Crystal & Symmetry & System & Theory & Remark & Result & lab value \\
\hline
Heusler Ni$_{2}$NbSn & - & - & r²SCAN+rVV10 & - & volume per atom 14 A^3/atom & volume = 14.58 Å³/atom (diffraction) \\
Y$_{10}$Rh$_{3}$Pd$_{27}$ & I4/m & point defect C$_{\mathrm{i}}$ & DFT-r2SCAN & - & E$_{b}$ of one added C atom 1.87 eV; relaxation volume Ω$_{rel}$ of an interstitial carbon atom 3.9 Å3; change in total magnetization of the cell upon insertion of one C atom -3.04 μB & - \\
Cu$_{3}$Be$_{2}$B$_{3}$Te$_{8}$ & P-4 & - & r²SCAN+rVV10 & - & net magnetic moment μ 0.0 μB per atom & - \\
Ti$_{2}$Ge$_{2}$N & P6$_{3}$/mmc & - & DFT-r2SCAN & - & incompressibility 152 GPa & - \\
SrIr$_{4}$Al$_{2}$Si$_{2}$ & I4/mmm & - & DFT-r2SCAN & - & formation energy -1.0 eV per atom & - \\
Mo$_{6}$PtZn$_{3}$N$_{2}$ & R32 & point defect Va$_{\mathrm{N}}$[0] & DFT-r2SCAN & - & change in total cell magnetization due to one vacancy 0.00 μB & - \\
Al3AsP2 & Cmc21 & Mg on Al's site & the study of a defect (r²SCAN+rVV10, against HSE06's band edges, with one trapped carrier's self-interaction removed) & - & energy of formation of the defect with the Fermi energy at the gap centre, in the growth limit that favours it 0.45 eV & - \\
ReCo8 & I4/mmm & (100) surface & DFT-r2SCAN & - & specific surface energy 2.6 J/m^2 & - \\
MgPt2Sn3 & I-42d & (112) surface & DFT-PBEsol & - & specific surface energy 0.8 J/m^2 & - \\
La$_{2}$Te$_{3}$O$_{12}$ & P-3m1 & - & DFT-HSE06 & - & theoretical minimum direct band gap 4.18 eV & - \\
Cu$_{2}$SiS$_{3}$ & Cmc2$_{1}$ & - & DFT-r2SCAN & - & volume per atom 17 A^3/atom & - \\
AlSi$_{3}$N & Cc & - & DFT-HSE06 & - & theoretical minimum direct band gap 1.60 eV & - \\
In3SbO6 & R-3 & - & DFT-r2SCAN & - & G-modulus 23 GPa; elastic modulus (E) 56 GPa & - \\
Ti$_{4}$As$_{3}$(310) slab & I-43d & - & DFT-r2SCAN & - & specific surface energy 1.3 J/m^2 & - \\
Ca2CO4 & Pnma & (111) surface & DFT-r2SCAN & - & ionization potential 5.6 eV & - \\
CaCu$_{2}$Ga$_{2}$ & I4/mmm & - & DFT-r2SCAN & - & calculated density 5.78 g/cm3; decomposition energy (negative if stable) 28 meV per atom; cohesive energy 3.44 eV per atom; electronic density of states at the Fermi level N(E$_{F}$) 0.45 per eV per atom & - \\
Ag5Cd3Al4 & P-6m2 & - & DFT-PBEsol & - & incompressibility 94 GPa & - \\
ThBi$_{2}$ & P4/nmm & - & r²SCAN+rVV10 & - & formation energy -0.7 eV per atom & - \\
Zn$_{13}$AlO$_{14}$ & P3 & - & DFT-r2SCAN & - & calculated density 5.53 g/cm3; decomposition energy (negative if stable) 31 meV per atom; cohesive energy 3.97 eV per atom; electronic density of states at the Fermi level N(E$_{F}$) 0.04 per eV per atom & - \\
HfC$_{3}$(0001) slab & P-3 & - & DFT-r2SCAN & on (0001), nearest to C & E$_{a}$(H$_{2}$O(g) dissociative adsorption, r2SCAN) 2.44 eV; ΔE‡_diss(H$_{2}$O*, r²SCAN) 2.54 eV; r2SCAN transition-state energy for H$_{2}$O dissociation 2.44 eV & - \\
Na2Li3Fe5O10 & Pna21 & (100) surface & r²SCAN+U+rVV10 & - & ionization potential 5.0 eV & - \\
YScMg14 & F-43m & - & DFT-r2SCAN & the magnetic order is undecided & net magnetic moment μ 0.0 μB per atom & - \\
As$_{15}$Te$_{2}$S$_{16}$Br$_{15}$(001) slab & P1 & - & r²SCAN+rVV10 & - & specific surface energy 0.2 J/m^2 & - \\
Ni$_{3}$Pt$_{2}$Ag$_{2}$ & R-3m & - & r²SCAN+rVV10 & - & calculated density 13.48 g/cm3; decomposition energy (negative if stable) 122 meV per atom; cohesive energy 4.72 eV per atom; electronic density of states at the Fermi level N(E$_{F}$) 0.76 per eV per atom & - \\
Sr$_{3}$(BO$_{3}$)$_{2}$ & R-3c & - & DFT-HSE06 & - & theoretical minimum direct band gap 6.22 eV; calculated density 4.22 g/cm3; decomposition energy (negative if stable) -72 meV per atom & - \\
CsAgZrSeS$_{2}$ & P2$_{1}$/m & - & DFT-r2SCAN & - & G-modulus 19 GPa; elastic modulus (E) 49 GPa & - \\
YPt3Cu6Au3 & Imm2 & - & DFT (LDA) & - & calculated density 14.82 g/cm3; electronic density of states at the Fermi level N(E$_{F}$) 0.34 per eV per atom & - \\
NiPd3Be4 & P4/mmm & (110) surface, no spin & DFT-r2SCAN & - & work function φ 5.1 eV & - \\
Fe5RhB2O12 & P21/m & - & r²SCAN+U & - & maximum atomic magnetic moment μ$_{max}$ 3.88 μB; J$_{s}$ 0.00 T; min(E$_{non}$-FM) − E$_{FM}$ -142 meV per magnetic atom & - \\
Cu$_{3}$PO$_{4}$ & P-3m1 & - & DFT-r2SCAN & - & separation between the STH level and the top of the valence band 1.14 eV; E$_{ST}$ (hole) 0.50 eV & - \\
KNa$_{11}$BiNb$_{3}$O$_{16}$(010) slab & Cm & - & DFT-r2SCAN & - & specific surface energy 0.6 J/m^2 & - \\
La$_{17}$ScZn$_{17}$GeSi$_{18}$ & Pm & - & DFT-r2SCAN & - & G-modulus 62 GPa; elastic modulus (E) 148 GPa & - \\